Formula; Symmetry; System; Theory; Remark; Result; experiment
HfSnWSe₆; P-31m; -; r2SCAN+rVV10; the magnetic order is undecided; "largest local moment 0.81 μB; magnetization 0.00 T; absolute value of the spin polarization at E_F 0.00 %; energetic preference for ferromagnetism over the lowest-lying alternative ordering -1 meV per magnetic atom"; -
rock salt AgBr; Fm-3m; -; HSE06; -; calculated energy gap 2.03 eV; band gap 2.8 eV (probably from optical gap)
ordered BaTe₀.₅Se₀.₅; R-3m; -; HSE06; -; calculated lowest direct bandgap 2.75 eV; -
BiMoS₃; Pma2; -; r2SCAN+rVV10; -; volume per atom 21.5 A^3/atom; -
HfFe₃; R-3m; -; r2SCAN with spin-orbit coupling, self-consistent; -; "MAE per unit volume K in r2SCAN with self-consistent spin-orbit coupling -0.69 MJ/m³; MCA energy per magnetic atom calculated self-consistently with r²SCAN -0.080 meV"; -
YScS₃; Pnma; -; r²SCAN; -; "density ρ 3.59 g/cm^3; formation energy with respect to competing phases 11 meV per atom; cohesive energy (E_coh) 5.70 eV per atom"; YScS3 (orthorhombic, Pna21): density 3.63 g/cm³ (single crystal, X-ray density)
In₂N; P-3m1; -; r²SCAN; -; E_f 0.34 eV per atom; -
Ni₂SnO₅; P-3m1; -; r2SCAN+U+rVV10; -; "density ρ 5.96 g/cm^3; formation energy with respect to competing phases 328 meV per atom; N(E_F) 0.27 per eV per atom"; -
(113)-oriented CaLuCo₂C₂ surface; P-4m2; -; r²SCAN; -; E_vac − E_F 3.04 eV; -
TaIr; Cmcm; -; r²SCAN; -; net spin moment 0.00 μB/atom; -
Co₅AlSi₂; P4/mmm; -; r²SCAN; -; "largest local moment 1.99 μB; magnetization 0.81 T; absolute value of the spin polarization at E_F 26 %; energetic preference for ferromagnetism over the lowest-lying alternative ordering 32 meV per magnetic atom"; -
Pb₂AlOsO₆; Fm-3m; -; r²SCAN; -; volume per atom 11.8 A^3/atom; -
Pd3Au8; C2/m; -; r2SCAN+DMFT at 600 K with a fixed double counting; -; magnetic-ion character at the poorer band edge in DMFT, set to 0 if gapless or if a wide band determines the gap 0.00 %; -
Bi₂InTe₃; P-3m1; -; r2SCAN+rVV10; -; volume per atom 35.2 A^3/atom; -
ScSb3Te6; P21/m; -; r2SCAN+rVV10; -; E_f -0.46 eV per atom; -
MgSn2Sb2; Cmc21; -; r2SCAN+rVV10; -; volume per atom 28.5 A^3/atom; -
(211)-oriented W₂B surface; I4/mcm; -; PBEsol; -; E_vac − E_F 4.88 eV; -
TiRu₂P₃; P2₁/c; nonmagnetic calculation; r2SCAN+rVV10; -; E_f -0.76 eV per atom; -
KFe2Ge4O11(OH); P-1; -; r2SCAN+U; -; net spin moment 0.00 μB/atom; -
Hf₃WN₆; Ia-3; -; r2SCANh; -; calculated energy gap 1.95 eV; -
ζ-V₂O₅; -; -; HSE06; -; calculated lowest direct bandgap 3.24 eV; V2O5 (Pmmn): smallest direct gap 2.3 eV (powder, diffuse reflectance)
V₄Mn₃Ga; Im-3m; -; r²SCAN; -; volume per atom 13.8 A^3/atom; -
Li(CF4)2(PF6); P-1; -; r2SCAN+rVV10; -; volume per atom 12.0 A^3/atom; -
Mo₄Te₃; C2/m; -; r2SCAN+rVV10; -; "density ρ 8.34 g/cm^3; formation energy with respect to competing phases 229 meV per atom; cohesive energy (E_coh) 4.49 eV per atom; N(E_F) 0.25 per eV per atom"; -